Simulation summary

Q: What does HSE06@PBE give for LuYAl2O6 [R32, #155] (3 GPa)?
A: The theoretical E_g (direct) is 7.287 eV.

Q: What does WC give for CuPt-ordered InGaSb2 [R3m] (remark: without LO-TO splitting)?
A: The highest optical phonon frequency at Γ is 210 cm^-1.

Q: What does AM05 give for orthorhombic potassium metaniobate (Amm2 starting geometry) (remark: doubtful: it includes the strain energy of another functional's geometry)?
A: The relative total energy (R3m phase taken as zero) is 0.27 meV atom⁻¹.

Q: What does LDA give for TiNbC2 [P4/mmm, #123]?
A: The cell volume per atom is 10.4 Å3/atom.

Q: What does PBE give for CoMoS2Se2 [Cm, #8]?
A: The DOS within ~0.2 eV of E_F is 0.694 states/eV per atom.

Task: estimate the LDA result for RuBr3 (ruthenium tribromide) [P63/mcm, #193] (under biaxial strain of -2.4% in the (0001) plane).
Answer: cell volume per atom 22.3 Å3/atom
Experiment gives unstrained RuBr3 (P63/mcm) a volume of 26.69 Å³/atom (293 K, diffraction).

Task: estimate the PBE result for ReO3-type aluminium trifluoride (remark: without LO-TO splitting).
Answer: highest optical phonon frequency at Γ 629 cm^-1

Q: What does PBE+D3 give for Al2B3N4P [Imm2] (remark: doubtful: it includes the strain energy of another functional's geometry)?
A: The E_form is -0.84 eV per atom.

Task: estimate the PET-OMat-S (machine-learned potential) result for Sc2InN3 [C2/m, #12].
Answer: cell volume per atom 12.0 Å3/atom

Task: estimate the LDA result for R-diniobium pentoxide (under biaxial strain of -1% in the (001) plane).
Answer: cell volume per atom 13.4 Å3/atom
In the lab, unstrained Nb2O5 (C2/m) shows a volume of 14.64 Å³/atom (diffraction).

Task: estimate the MS2 result for SiO2 (silicon(IV) oxide) [Cmce, #64] ([010] axis strained uniaxially by +1.5%).
Answer: theoretical E_g (direct) 5.809 eV
Experiment gives unstrained SiO2 (P42/mnm) an optical gap of 8.75 eV (single crystal, 290 K, optical absorption threshold).

Q: What does PBEsol give for C15 HfZn2?
A: The polycrystalline P-wave velocity is 4.388 km s⁻¹, the v_t (polycrystal) is 2.411 km s⁻¹ and the θ_D from the mean sound velocity is 319.1 K.
As measured, it has a Debye temperature of 289 K (calorimetric, low-temperature thermal measurement).

Task: estimate the LDA result for 2H-stannic sulfide [P-3m1, #164] ([1-100], [0001] shear strain component = +1.8%).
Answer: energy difference ΔE with respect to the unstrained lattice 0.246 meV atom⁻¹ and τ_shear 0.198 GPa

Q: What does PET-OMat-S (machine-learned potential) give for HfZr2WF12 [R-3m, #166] (remark: doubtful: it relaxed to a cell whose proportions differ from the given one's by over 8%)?
A: The wavenumber of the lowest-lying optical phonon at the Brillouin zone centre (negative if imaginary) is 37.25 cm^-1.

Q: What does PBEsol give for PbSnO2S [I4mm]?
A: The theoretical energy gap is 0.00 eV.

Task: estimate the PET-MAD-S 1.6 (machine-learned potential) result for InGaAlN3 [P3m1, #156].
Answer: isotropic shear modulus μ (Hill approximation) 87.46 GPa, E_VRH 225.3 GPa, elastic stiffness constant C11 315.0 GPa, elastic stiffness constant C12 110.9 GPa, elastic stiffness constant C13 90.38 GPa and elastic stiffness constant C33 385.0 GPa

Q: What does PET-OMat-S (machine-learned potential) give for rutile MgF2 [P42/mnm]?
A: The cell volume per atom is 11.4 Å3/atom.
When it is measured, the volume is 10.87 Å³/atom (diffraction).

Q: What does SevenNet-0 (machine-learned potential) give for B8N5P3 [P3m1, #156] (remark: doubtful: it includes the strain energy of another functional's geometry)?
A: The E_form is -0.49 eV per atom.

Q: What does LDA give for FeS (iron monosulfide) [P4/nmm, #129] (under biaxial strain of -0.8% in the (001) plane) (remark: without LO-TO splitting)?
A: The highest optical phonon frequency at Γ is 439 cm^-1.

Task: estimate the r2SCAN result for CoCuAg2 [P4/mmm, #123].
Answer: net magnetization 0.49 μ_B/atom

Task: estimate the PBE+U result for TlCrVO5 [Pmn21, #31].
Answer: cell volume per atom 18.4 Å3/atom

Task: estimate the PBEsol result for Fe2CoNi5 [Pmmm, #47] (under biaxial strain of -0.8% in the (100) plane).
Answer: DOS within ~0.2 eV of E_F 0.651 states/eV per atom, near-E_F spin polarization -54.31 %, maximum site-projected spin moment 2.753 μ_B, energy difference ΔE with respect to the unstrained lattice 1.276 meV atom⁻¹ and mean in-plane stress (negative in compression) -2.488 GPa

Q: What does HSE06@PBE give for MgGeO2 [P4mm] (at 6 GPa)?
A: The theoretical E_g (direct) is 2.412 eV.

Q: What does r2SCAN give for Mo6CoIr [Pm-3, #200] (under biaxial strain of +1.5% in the (111) plane)?
A: The net magnetization is 0.37 μ_B/atom.